Computed values

At the DFT-PBEsol level, Cs<sub>2</sub>CdGeSO<sub>3</sub> (P1, no. 1) (remark: doubtful) shows a directional harmonic mean hole mass ⟨1/m<sub>h</sub>*⟩⁻¹ of 2.594 m_e.
According to HSE12, Sc replacing Ta in TaNi<sub>5</sub> (Cmmm, no. 65) (substituted fraction x = 1/6) has a mean density of states in a window of roughly ±0.4 eV centred on E<sub>F</sub> of 0.388 states/eV per atom.
At the DFT-r2SCAN level, Zn<sub>2</sub>Se<sub>3</sub>O (Pn-3m, no. 224) shows a ΔE<sub>f</sub> of 0.13 eV atom⁻¹.
Experiment gives LaMnO3 (Pnma) a formation enthalpy of -1425 kJ/mol (298.15 K, experimental standard enthalpy). According to DFT-HSE06, LaMnO<sub>3</sub> (R-3c, no. 167) (remark: doubtful: it includes the strain energy of another functional's geometry) has a ΔE<sub>f</sub> of -2.76 eV atom⁻¹.